DFT results

Within WC, rock-salt PbTe(110) surface (4.6 Å thin film) is found to have a calculated minimum direct band gap of 1.221 eV. Experiment gives bulk PbTe (rocksalt, Fm-3m) a smallest direct gap of 0.32 eV (300 K).
Within GLLB-SC, a two-dimensional structure of SnMgO2 in No. 39 (N = 3 layers) is found to have a calculated minimum direct band gap of 2.998 eV.
ordered Ge0.5Si0.5O2(001) surface in No. 14 (9.4 Å thin film) was studied in DFT-r2SCAN, where its calculated minimum direct band gap equals 3.221 eV.
Within HSEsol, ordered Cd0.25Zn0.75O(11-20) surface in No. 156 (4.9 Å thin film) is found to have a calculated minimum direct band gap of 2.786 eV. When Cd0.25Zn0.75O (alloy, P63mc) is measured, the band gap is 2.46 eV (film, near-band-edge luminescence).
Within DFT (LDA), GeSb2Se2Te2 in No. 160 is found to have a calculated minimum direct band gap of 0.392 eV.
Within HSE06@PBE, InGa2P3(11-20) surface in No. 156 (5.9 Å thin film) is found to have a calculated minimum direct band gap of 1.422 eV.
The (0001) surface of Y2O3 in R-3c (15.2 Å film) was studied in DFT-r2SCAN, where its calculated minimum direct band gap equals 2.973 eV. Measurements on bulk Y2O3 (Ia-3) find a band gap of 5.6 eV (approximate).
The (010) surface of Cu2SnS3 in Cc (16.9 Å film) was studied in HSEsol, where its calculated minimum direct band gap equals 0.783 eV.
Within DFT-HSE06, a two-dimensional structure of Ge2Sc2Se5 in No. 164 (1 layer thick) is found to have a calculated minimum direct band gap of 1.387 eV.
Within DFT-HSE06, ordered Mg0.5Cd0.25Zn0.25O(11-20) surface in No. 160 (7.8 Å thin film) is found to have a calculated minimum direct band gap of 2.649 eV.
Within HSE06@PBE, double perovskite Cs2AgInF6 in Fm-3m is found to have a calculated minimum direct band gap of 4.050 eV.
The (111) surface of Mg3P2 in Pn-3m (3.5 Å film) was studied in DFT-PBEsol, where its calculated minimum direct band gap equals 1.152 eV. As measured, bulk Mg3P2 (Ia-3) has a band gap of 1.6 eV (approximate value).
Within DFT (LDA), BiInSe3 in No. 160 is found to have a calculated minimum direct band gap of 0.729 eV.
Within HSE06@PBE, a two-dimensional structure of Sb2Se3 in No. 62 (N = 4 layers) is found to have a calculated minimum direct band gap of 1.310 eV. As measured, bulk Sb2Se3 (Pnma) has a smallest direct gap of 1.22 eV.
ordered Cd0.5Hg0.5Se0.5Te0.5(11-20) surface in No. 160 (4.5 Å thin film) was studied in DFT-PBEsol, where its calculated minimum direct band gap equals 1.477 eV.
NaReO4(001) surface in No. 88 (8.7 Å thin film) was studied in HSE06@PBE, where its calculated minimum direct band gap equals 5.229 eV.
hexagonal diamond Si(11-20) surface (H-passivated thin film, t = 7.6 Å) was studied in DFT-HSE06, where its calculated minimum direct band gap equals 2.613 eV. In experiments on bulk Si (phase not stated), the smallest direct gap is 3.4 eV (4.2 K, at the Γ point).
Within PBE+D3, a two-dimensional structure of InSe in No. 160 (N = 3 layers) is found to have a calculated minimum direct band gap of 0.868 eV. As measured, bulk InSe (rhombohedral, R3m) has a smallest direct gap of 1.35 eV.
Within HSE06@PBE, RbInTe2(101) surface in No. 140 (8.5 Å thin film) is found to have a calculated minimum direct band gap of 2.306 eV.
γ-GaSe in No. 160 was studied in PBE0@PBE, where its calculated minimum direct band gap equals 2.310 eV. When it is measured, the band gap is 2.0 eV.
Within DFT-HSE06, ordered In0.6Al0.4P0.4As0.6(11-20) surface in No. 160 (6.2 Å thin film) is found to have a calculated minimum direct band gap of 1.307 eV.
InAlAsSb in P3m1 was studied in DFT-HSE06, where its calculated minimum direct band gap equals 0.638 eV.
SnO2 in No. 87 was studied in DFT-PBE, where its calculated minimum direct band gap equals 1.858 eV. In experiments on SnO2 (P42/mnm), the band gap is 3.5 eV (n-type electrode).
Within DFT-PBE, ilmenite-type CdSnO3(0001) surface (15.0 Å thin film) is found to have a calculated minimum direct band gap of 1.532 eV. In the lab, bulk CdSnO3 (ilmenite, R-3) shows a band gap of 3.07 eV.
Within r²SCAN+D4, zinc-blende CdSe in No. 216 is found to have a calculated minimum direct band gap of 0.954 eV. In the lab, it shows a band gap of 1.7 eV (sphalerite, 300 K, direct).
A sheet of LiBiCl4 in C2/m (2 layers) was studied in LDA (VWN), where its calculated minimum direct band gap equals 2.928 eV.
Within DFT-r2SCAN, the (111) surface plane of ceria (CeO2) (6.3 Å thin film) is found to have a calculated minimum direct band gap of 2.130 eV. Measurements on bulk CeO2 (cubic fluorite, Fm-3m) find a smallest direct gap of 3.27 eV (powder, UV-vis absorption).
CsPbBr3(100) surface in No. 140 (4.2 Å thin film) was studied in HSE06@PBE, where its calculated minimum direct band gap equals 2.758 eV.
Within HSEsol, wurtzite InN(11-20) surface in No. 186 (7.2 Å thin film) is found to have a calculated minimum direct band gap of 1.309 eV. As measured, bulk InN (P63mc) has a band gap of 0.7 eV (300 K, direct).
Within HSE06@PBE, the (010) surface of BiSeCl in Pnma (6.2 Å film) is found to have a calculated minimum direct band gap of 2.190 eV.
Within revPBE, rutile TiO2(100) surface in No. 136 (6.9 Å thin film) is found to have a calculated minimum direct band gap of 2.075 eV. Measurements on bulk TiO2 (rutile, P42/mnm) find a smallest direct gap of 3.2 eV.
The (110) surface of antifluorite Na2Se in Fm-3m (9.7 Å film) was studied in MS2, where its calculated minimum direct band gap equals 2.580 eV.